Formula, Symmetry, Functional, Volume [Å³ per atom], experiment
Rh4PbBi, P-6m2, r²SCAN, 17, -
BaPbSn2O6, R3, HSE, 17, -
GeInLiTe4, #82, r2SCAN+rVV10, 34, -
AuLi10N3, #187, r2SCAN+rVV10, 13, -
BaPd5, #191, r²SCAN, 19, -
K2O7S2, #12, r²SCAN, 17, K2O7S2 (C2/c): volume = 14.95 Å³/atom (diffraction)
Mg3PbS, Pm-3m, r2SCAN+rVV10, 22, -
NbO6SbSr2, #148, r²SCAN, 14, -
Ba2Bi, #139, GGA-PBEsol, 43, -
Pd2Zn, #139, GGA-PBEsol, 14, -
BaN2RaZn, #129, r2SCAN+rVV10, 23, -
Sc(CN2)F, C2/c, HSE, 14, -
NbRbS3, #36, r²SCAN, 27, -
IrY2, #62, r²SCAN, 24, -
RbAsF6, R-3, r²SCAN, 15, -
AcNaS2, #194, r²SCAN, 28, -
LaAu2, Imma, r2SCAN+rVV10, 24, -
1T-HfS2, #164, HSE06+D3, 21, -
Li2MoO4, Fd-3m, r²SCAN, 11, "Li2MoO4 (R-3): volume = 13.49 Å³/atom (150 K, diffraction)"
Lu3Al2, P4/mbm, r2SCAN+rVV10, 24, -
LaRh2Si2Tc, #65, r²SCAN, 17, -
B8Ba3S16Sr, #89, r²SCAN, 21, -
Pd2STh2, #139, r2SCAN+rVV10, 22, -
LiRh2Sn, #225, GGA-PBEsol, 14, -